First-principles data

Formula	Space group	Case	Theory	Remark	Result	experiment
cubic SrTiO3	Pm-3m	-	MACE-MPA-0 (machine-learned potential)	-	E − E(P4mm) 1.30 meV/atom	-
Ba$_{2}$NbTiO$_{6}$	P4/mmm	-	MACE-MPA-0 (machine-learned potential)	-	volume 14 Å³/atom	-
wurtzite CdSe	P6$_{3}$mc	(0001) biaxial strain, ε = +1.5%	r2SCAN	-	volume 29 Å³/atom	unstrained CdSe (P63mc): volume = 28.05 Å³/atom (diffraction)
ZrTe	P$\bar{6}$m2	(0001) biaxial strain, ε = +0.75%	r²SCAN+SOC	doubtful	electronic DOS in a window of about ±0.2 eV centered on the Fermi energy 0.146 states/eV per atom	-
ZnSnO$_{2}$	P4mm	-	LDA	-	computed E$_{gap}$ 1.5 eV	-
B2 ZrRu	Pm$\bar{3}$m	(001) biaxial strain, ε = -1.2%	PBEsol	-	ρ 9.606 g/cc; mean nearest-neighbor separation 2.785 Å; min. Ru–1NN distance 2.785 Å; maximum distance from Ru to its first-shell neighbors 2.785 Å; strain component in the direction normal to (001) 0.888 %	-
BAl$_{3}$As$_{4}$	Amm2	Amm2 ordering	PET-OMat-S (machine-learned potential)	-	volume 21 Å³/atom	-
Sr$_{2}$PbNbO$_{6}$	P4/mmm	-	LAK	-	computed E$_{gap}$ 0.0 eV	-
Ca$_{3}$ZnF$_{8}$	Cmmm	(100) biaxial strain, ε = -2.4%	PBEsol	-	ΔE vs. the undeformed cell 11.21 meV/atom; average in-plane stress (tensile positive) -4.904 GPa	-
Nb4VN5	I4/mmm	-	MACE-MPA-0 (machine-learned potential)	-	K$_{0}$ 269 GPa	-
AlYO$_{3}$	P3m1	-	SevenNet-0 (machine-learned potential)	-	Hill shear modulus 34.42 GPa; Hill-averaged Young's modulus 86.60 GPa; C$_{11}$ 218.6 GPa; C$_{12}$ 95.64 GPa; C$_{13}$ 27.64 GPa; C$_{33}$ 33.67 GPa	-
willemite-II Si$_{3}$N$_{4}$	I$\bar{4}$3d	+1.5% [111] uniaxial strain	PET-OMat-S+D3(BJ) (machine-learned potential)	-	volume 10 Å³/atom	unstrained Si3N4 (P63/m): volume = 10.40 Å³/atom (295 K, diffraction)
hcp Mg	-	(0001) biaxial strain, ε = +1%	EAM (force field)	-	volume 23 Å³/atom	unstrained Mg (P63/mmc): volume = 23.24 Å³/atom (diffraction)
In$_{4}$GaAs$_{2}$Bi$_{3}$	I$\bar{4}$m2	-	SevenNet-0 (machine-learned potential)	without LO-TO splitting	top zone-centre optical mode 205 cm-1	-
CdMnSSe	R3m	-	AM05	not the ground state	max. atomic spin moment m$_{s}$ 4.391 Bohr magnetons	-
HAuO2	Pnnm	at 10 GPa	PBE	-	electronic DOS in a window of about ±0.2 eV centered on the Fermi energy 0.398 states/eV per atom; enthalpy difference with respect to the Pmn21 structure 3.630 meV/atom	-
periclase (MgO)	-	-	PBE+D3(BJ)	-	volume 10 Å³/atom	volume = 9.44 Å³/atom (diffraction)
Pb$_{5}$Se$_{3}$Te$_{2}$	C2/m	(0001) biaxial strain, ε = -1.6%	r²SCAN0	-	computed minimum vertical band gap 1.620 eV	-
Al$_{3}$BN$_{4}$	Cmc2$_{1}$	-	r2SCAN	-	static dielectric constant ε$_{0}$ 9	-
AuIn3	I4/mmm	-	r2SCAN	doubtful: it includes the strain energy of another functional's geometry	formation enthalpy 0.0 eV atom⁻¹	-
M'-YTaO4	P2/c	+1% uniaxial strain along [001]	PBEsol	-	ΔE vs. the undeformed cell 0.830 meV/atom; axial stress under uniaxial loading (tensile positive) 2.349 GPa	-
Mg$_{5}$Cd$_{3}$S$_{8}$	P222	-	TPSS	doubtful: it includes the strain energy of another functional's geometry	energy difference ΔE with respect to the P$\bar{4}$ ordered configuration 0.731 meV/atom	-
CuAl$_{2}$O$_{4}$ spinel	-	-	PBE	not the ground state	max. atomic spin moment m$_{s}$ 0.644 Bohr magnetons	-
Y$_{2}$Sc$_{5}$InN$_{8}$	Cmmm	-	PET-OMat-S (machine-learned potential)	-	volume 13 Å³/atom	-
PbMgZr2O6	P4/mmm	-	PBEsol	doubtful	harmonic mean of the directional hole effective masses 1.671 m_0	-
AlB5As6	Amm2	at 2 GPa	LDA	doubtful	electronic DOS in a window of about ±0.4 eV centered on the Fermi energy 0.093 states/eV per atom	-
La$_{4}$Y$_{2}$O$_{9}$	C2/m	(001) biaxial strain, ε = -1.5%	r2SCAN	-	maximum distance from La to its first-shell neighbors 2.829 Å; strain component in the direction normal to (001) 0.807 %	-
Co$_{2}$GaAl	P4/mmm	(100) biaxial strain, ε = -0.8%	optB88-vdW	-	lowest optical-branch frequency at the BZ center (negative for an imaginary mode) 158.3 cm-1	-
ZrHf$_{2}$C$_{2}$Si	P3m1	(0001) biaxial strain, ε$_{∥}$ = -3.6%, ε$_{⊥}$ = 0	PBEsol	-	electronic DOS in a window of about ±0.2 eV centered on the Fermi energy 0.238 states/eV per atom; ΔE vs. the undeformed cell 56.55 meV/atom; average in-plane stress (tensile positive) -18.58 GPa	-
Hf$_{2}$ZrSe$_{6}$	P$\bar{3}$m1	(0001) biaxial strain, ε = +2.4%	PBE0	-	computed minimum vertical band gap 2.250 eV	-
CeYCo4Si4	C2/m	+1% biaxial strain in the (001) plane	LDA	-	ΔE vs. the undeformed cell 2.465 meV/atom; average in-plane stress (tensile positive) 2.933 GPa	-
SrCoO$_{3}$	Pm$\bar{3}$m	in the CaCoO$_{3}$ lattice	PBEsol	doubtful	total magnetic moment per atom 0.5 Bohr magnetons per atom	unstrained SrCoO3 (cubic perovskite, Pm-3m): saturation moment per atom = 0.5 μB